Computed values

[HSE06] orthorhombic ordered Mg0.8Zn0.2Se (Cmc21, no. 36): theoretical direct gap Eg^dir = 3.35 eV, theoretical band gap with SOC = 3.23 eV, mass per unit volume = 3.60 g cm⁻³, decomposition energy (negative if stable) = 6 meV atom⁻¹
[HSE06] trigonal Ba3Si6O9N4 (P3, no. 143): theoretical direct gap Eg^dir = 6.33 eV
[HSE06] orthorhombic ordered Ga0.2Al0.8Sb (Imm2, no. 44): theoretical direct gap Eg^dir = 1.79 eV, theoretical band gap with SOC = 1.35 eV [expt.: Ga0.2Al0.8Sb (alloy, F-43m): band gap = 1.49 eV (300 K, cast ingot, p-type 8.6e17 to 2.8e18 cm-3, optical)]
[HSE06] orthorhombic AlSiCN (Pmn21, no. 31): theoretical direct gap Eg^dir = 4.78 eV
[HSE06] orthorhombic RbNd2CuS4 (Cmcm, no. 63) (remark: 4f levels left out): theoretical direct gap Eg^dir = 1.86 eV, theoretical band gap with SOC = 1.77 eV
[r2SCAN+rVV10] Aurivillius-phase strontium bismuth tantalate (Cmc21, no. 36): theoretical direct gap Eg^dir = 2.94 eV [expt.: band gap = 3.94 eV (photoconductivity)]
[HSE06] SrBe3O4 (P-62c): theoretical direct gap Eg^dir = 5.75 eV
[HSE06] trigonal MgZn2P2 (P-3m1, no. 164): theoretical direct gap Eg^dir = 2.16 eV
[HSE06] monoclinic Zn2TeO5 (C2/c, no. 15): theoretical direct gap Eg^dir = 3.31 eV, theoretical band gap with SOC = 3.16 eV
[HSE06] rocksalt barium sulfide (Fm-3m, no. 225): theoretical direct gap Eg^dir = 3.28 eV, theoretical band gap with SOC = 3.09 eV [expt.: smallest direct gap = 3.94 eV (NaCl type, single crystal, 2 K, direct gap at X point), band gap = 3.88 eV]
[HSE06] β-sodium gallate: theoretical direct gap Eg^dir = 4.65 eV, theoretical band gap with SOC = 4.65 eV, mass per unit volume = 3.91 g cm⁻³, decomposition energy (negative if stable) = -136 meV atom⁻¹ [expt.: density = 3.91 g/cm³ (β-NaFeO2 type)]
[HSE06] cubic Li2MgSi (P-43m, no. 215): theoretical direct gap Eg^dir = 0.61 eV